DFT-r2SCAN gives Pt3PdLaB in P6/mmm a net magnetic moment of 0.00 μB/atom.
DFT-HSE06 gives LiRb2AsO4 in Cmc2_1 a calculated least direct gap of 5.71 eV.
r2SCAN+rVV10 gives ZnMgSeS in P3m1 a shear modulus of 23 GPa and a Young's modulus of 61 GPa.
DFT-r2SCAN gives Hf3Ca2O8 in C2/m a shear modulus of 55 GPa and a Young's modulus of 144 GPa.
DFT-r2SCAN predicts that LiTl2InF6 in Fm-3m has a shear modulus of 19 GPa and a Young's modulus of 50 GPa.
DFT-HSE06 predicts that Ruddlesden-Popper TiSr2O4 in I4/mmm has a formation energy of -3.16 eV/atom. In the lab, it shows a formation enthalpy of -2288 kJ/mol (298 K, Kubaschewski's thermochemical tables).
DFT-r2SCAN predicts that the (2 1 1) surface of Fe17Mn12 in I-43m has a surface energy of 1.98 J/m2.
DFT-r2SCAN gives the (3 1 0) surface of AlTa3C in Pm-3m (remark: perhaps lowered by a distortion) a surface energy of 1.92 J/m2.
DFT-r2SCAN gives Cr3NbS8 in R-3m a volume of 18.9 Å³/atom.
AFQMC on cohesion (against r2SCAN+rVV10) gives zincblende MgSe a correction by AFQMC to the cohesive energy of -0.12 eV per atom.
r2SCAN+rVV10 predicts that (CH6N3)(C3H2O5N5)·H2O in P-1 has a density of 1.85 g/cm³, an energy above competing phases of 311 meV/atom and a cohesive energy of 4.30 eV/atom.
DFT-r2SCAN predicts that anti-La2O3-type Mg3N2 has a volume of 11.4 Å³/atom.
r2SCAN+rVV10 gives SiAsTe3 in R-3 a density of 5.43 g/cm³, an energy above competing phases of 2 meV/atom and a cohesive energy of 3.13 eV/atom.
r2SCAN+U gives Ti2SrBaO6 in P4/mmm a net magnetic moment of 0.00 μB/atom.
DFT-HSE06 predicts that NaMgH3 in Pnma has a calculated least direct gap of 4.56 eV.
r2SCAN+rVV10 gives the (0001) surface of Sn2Bi2Te5 in P-3m1 an ionization energy of 5.07 eV.
DFT-r2SCAN predicts that NiCoTb3 in C2/m has a bulk modulus of 56 GPa.
r2SCAN+rVV10 gives minrecordite (CaZnC2O6) a volume of 10.6 Å³/atom.
DFT-r2SCAN predicts that YNi4As2 in P42/mnm has a net magnetic moment of 0.00 μB/atom.
DFT-r2SCAN gives La3BeCrS7 in P63 a net magnetic moment of 0.00 μB/atom.
DFT-r2SCAN gives the (1 3 0) surface of ThHo2 in Immm a surface energy of 1.08 J/m2.
r2SCAN, under hydrostatic pressure gives double perovskite Ba2ScNbO6 in Fm-3m a bulk modulus under hydrostatic pressure of 160.3 GPa.
derived from the RPA on the spins' coupling (on r2SCAN+U's orbitals) predicts that FeTi2O5 in Cmcm has an absolute difference in energy between parallel spins and the best other order by the RPA of 14 meV per magnetic atom.
DFT-r2SCAN predicts that Heusler MnCo2Sb has a calculated band gap of 0.00 eV.